DFT results

cubic Co1 F6 Pd1 Rb2 (No. 225)
functional: r²SCANh
calculated bandgap: 2.06 eV

monoclinic Au2 B1 O4 (No. 12)
functional: r²SCAN+rVV10
atomic volume: 16.6 A^3/atom

RbScCl3 (P63/mmc)
functional: r²SCAN+D3
maximum magnetic moment on an individual atom: 0.12 Bohr magnetons
μ0M: 0.02 T
absolute value of the spin polarization at EF: 54 %

W5FeB4 (P4/m)
functional: PBE
maximum magnetic moment on an individual atom: 1.72 Bohr magnetons
μ0M: 0.19 T
absolute value of the spin polarization at EF: 13 %
E(lowest non-FM order) − E(FM): 6 meV per magnetic atom

hexagonal Cr1 Ir2 Zn1 (No. 194), non-spin-polarized
functional: r2SCAN
rigidity modulus: 115 GPa
elastic modulus (E): 300 GPa

monoclinic Eu2 Li1 Si3 (No. 12)
functional: r2SCAN
density ρ: 5.04 g/cc
decomposition energy ΔEd (compound minus competing phases): 0 meV per atom
E_coh: 3.91 eV per atom
total DOS at the Fermi energy: 0.60 per eV per atom

MnO2 (Cmcm)
functional: r²SCAN+U
ΔHf: -1.61 eV per atom
lab value: MnO2 (phase not stated): formation enthalpy -522.1 kJ/mol

orthorhombic F1 O2 Rb1 V1 (No. 25)
functional: r²SCAN+rVV10
magnetization M: 0.00 μ_B/atom

NaBaPtP (Pnma)
functional: PBE
ΔHf: -0.78 eV per atom

Pr2SnS5 (Pbam)
functional: PBE
density ρ: 5.15 g/cc
decomposition energy ΔEd (compound minus competing phases): -7 meV per atom
total DOS at the Fermi energy: 0.02 per eV per atom
lab value: density 5.382 g/cm³ (orthorhombic, from X-ray cell)

monoclinic rubidium tetrafluoroferrate(III) (No. 15)
functional: r²SCAN+U
atomic volume: 15.3 A^3/atom
lab value: RbFeF4 (Pbcm): volume 15.10 Å³/atom (diffraction)

Na2CaSnS4 (I-42m)
functional: r2SCAN
density ρ: 3.08 g/cc
decomposition energy ΔEd (compound minus competing phases): 91 meV per atom
E_coh: 3.71 eV per atom